BeZn$_2$S$_3$ (0 1 0) in Imm2, #44, 11.0 Å film by DFT (r2SCAN) => IP 6.25 eV
HfTiZnGa in I$\bar{4}$m2, #119, neutral antisite Ti on the Ga sublattice ($\mathrm{Ti_{Ga}}$), 32-atom cell by hybrid DFT (HSE06) => average DOS within approximately ±0.4 eV of the Fermi level 0.616 states/eV per atom
Nb$_4$Mo$_3$Cr (1 1 0) in P4/mmm, #123, 4.5 Å film by DFT (PBEsol) => average nearest-neighbor distance ⟨d$_{NN}$⟩ 2.558 angstrom, slab thickness d between the centres of the outermost atoms 2.155 angstrom, min. internuclear distance 2.468 angstrom
Cd2SeTe in P4/nmm, Ga substituting for Cd (next to 1 Se and 5 Te), 6.25% Ga by r2SCAN+rVV10 => average DOS within approximately ±0.4 eV of the Fermi level 0.167 states/eV per atom
SrCaMgPAs in Cmc2$_1$, #36, substitutional Si on the P site ($\mathrm{Si_{P}}$), 1 in 6 by AM05 (remark: doubtful: the moment doesn't fit the electron count, so bands are partly filled on this k-mesh) => M$_{tot}$ per cell 0.832 μB, largest on-site spin moment 0.127 μB
YCo$_4$Ni$_8$ in C2/m, #12, neutral Ni monovacancy ($\mathrm{V_{Ni}}$) (10-fold site), 26-atom cell by hybrid DFT (HSE06) => average DOS within approximately ±0.4 eV of the Fermi level 0.247 states/eV per atom, spin polarization near the Fermi level -1.72 %, M$_{tot}$ per cell 26.2 μB, largest on-site spin moment 2.178 μB
Y$_5$Ir$_2$Pb in Fmmm, #69, neutral Y monovacancy ($\mathrm{V_{Y}}$) (site 2 of 3), 32-atom cell by DFT (PBEsol) => average DOS within approximately ±0.4 eV of the Fermi level 0.891 states/eV per atom
WMoIrAg in Pmm2, (010) surface, 20.2 Å film by hybrid DFT (HSE06) (remark: doubtful: it includes the strain energy of another functional's geometry) => surface energy per unit area 2.22 J m⁻²
YInGeS4 in P21, Zr substituting for Y, 1 in 4 by DFT (PBEsol) (remark: doubtful: the moment doesn't fit the electron count, so bands are partly filled on this k-mesh) => calculated widest band gap in the vicinity of the Fermi level 0.862 eV, calculated E$_{LUMO}$ − E$_{HOMO}$ 0.000 eV
Pb$_5$S$_4$Te (0 1 0) in Immm, #71, 12.1 Å film by DFT (PBEsol) => surface energy per unit area 0.15 J m⁻²
Hf$_2$GaN (11$\bar{2}$0) in R$\bar{3}$m, #166, 4.8 Å film by DFT (r2SCAN) => average DOS within approximately ±0.2 eV of the Fermi level 0.513 states/eV per atom
BaGaGeSb$_3$ in P2$_1$/m, #11 by hybrid DFT (HSE06) => calculated band gap 0.00 eV
CoAg (10$\bar{1}$0) in P$\bar{3}$m1, #164, 4.7 Å film by DFT (r2SCAN) => magnetic moment 0.97 μB/atom
Cs$_3$TlGa$_2$O$_6$ in C2/m, #12 by hybrid DFT (HSE06) => compression modulus 101 GPa
MgAl2O4 in Cmcm, Se substituting for O (next to 2 Al and 2 Mg), 1 in 40 by DFT (PBEsol) => energy of substitution 7.74 eV
Au2In, (101) film, about 9 Å thick, with Sn for the outermost In by DFT (PBEsol) => calculated band gap 0.00 eV
MgV$_2$O$_2$F$_8$ in C2/m, #12, 2D sheet, 1 layer by HISS => calculated band gap 6.47 eV
YScPt in P31m, #157, substitutional Hf on the Y site ($\mathrm{Hf_{Y}}$), 1 in 9 by DFT (r2SCAN) => length of lattice vector a 7.074 angstrom, lattice parameter c 4.649 angstrom, average nearest-neighbor distance at the 15-coordinate dopant site 3.314 angstrom, ΔV/V (per-atom volumes) -1.245 %
Al$_5$P$_4$As in Cm, #8, neutral P monovacancy ($\mathrm{V_{P}}$) (site 3 of 4), 50-atom cell by hybrid DFT (HSE06) => calculated widest band gap in the vicinity of the Fermi level 1.417 eV, calculated E$_{LUMO}$ − E$_{HOMO}$ 0.529 eV, M$_{tot}$ per cell 1 μB, largest on-site spin moment 0.117 μB
Fe$_2$IrZn in Cmmm, #65, neutral Zn monovacancy ($\mathrm{V_{Zn}}$), 32-atom cell, from the pure elements by DFT (PBEsol) => formation enthalpy 1.76 eV
Ti$_4$Ag$_3$ in I4/mmm, #139 by DFT (PBEsol) => average DOS within approximately ±0.2 eV of the Fermi level 0.627 states/eV per atom, G$_H$ 48.34 GPa, aggregate Young's modulus Y (VRH) 128.2 GPa, stiffness matrix element C11 217.9 GPa, stiffness matrix element C12 43.09 GPa, stiffness matrix element C13 106.6 GPa
Sc$_5$In$_2$AlN$_8$ in C222, #21, neutral Sc monovacancy ($\mathrm{V_{Sc}}$) (site 4 of 4), 48-atom cell, from the pure elements by DFT (r2SCAN) => formation enthalpy 9.66 eV
Pd$_2$Au$_2$AgCu$_2$ in C2/m, #12, neutral Pd monovacancy ($\mathrm{V_{Pd}}$), 28-atom cell, from the pure elements by hybrid DFT (HSE06) (remark: doubtful: it includes the strain energy of another functional's geometry) => formation enthalpy 1.22 eV
chalcopyrite MgSiP$_2$ in I$\bar{4}$2d, #122 by WC => calculated widest band gap in the vicinity of the Fermi level 1.215 eV, calculated E$_{LUMO}$ − E$_{HOMO}$ 1.215 eV [lab value: band gap 2.34 eV (chalcopyrite, UV-vis-NIR transmittance)]
MoNi$_2$Si$_3$ in R3m, #160 by DFT (PBEsol) => stiffness matrix element C33 284.3 GPa, stiffness matrix element C44 90.56 GPa, Poisson's ratio (Voigt–Reuss–Hill average) 0.318, polycrystalline P-wave velocity 6.834 km s⁻¹, speed of sound (shear waves, polycrystal) 3.530 km s⁻¹, θ$_D$ from elastic constants 493.9 K
Ba4Ta2O9 in P63/m, Cd substituting for Ta, 1 in 4 by hybrid DFT (HSE06) => calculated widest band gap in the vicinity of the Fermi level 2.925 eV, calculated E$_{LUMO}$ − E$_{HOMO}$ 0.470 eV, M$_{tot}$ per cell 3 μB, largest on-site spin moment 0.540 μB
HfSnS$_3$Se (1 1 0) in Imm2, #44, 15.6 Å film by DFT (r2SCAN) => IP 6.31 eV
Ru$_4$Co$_3$NiAl$_8$ in I4/mmm, #139 by DFT (r2SCAN) => cell volume per atom 12.4 Å³/atom
ZrGa$_2$ (0 1 0) in Cmmm, #65, 6.4 Å film by DFT (PBEsol) => surface energy per unit area 1.37 J m⁻²
SrMgZn in P$\bar{6}$m2, #187, substitutional Cu on the Zn site ($\mathrm{Cu_{Zn}}$), 1 in 12 by r2SCAN+D3(BJ) (remark: doubtful) => energy of substitution 0.53 eV
La$_2$Au$_4$Al$_3$Si in P$\bar{4}$m2, #115, substitutional Pd on the Au site ($\mathrm{Pd_{Au}}$) (site 1 of 3), 1 in 16 by r2SCAN+D3(BJ)-ATM+SOC => average DOS within approximately ±0.4 eV of the Fermi level 0.465 states/eV per atom
NbCuTe$_2$ (0 0 1) in P2$_1$/m, #11, 6.9 Å film by DFT (PBEsol) => average DOS within approximately ±0.2 eV of the Fermi level 0.277 states/eV per atom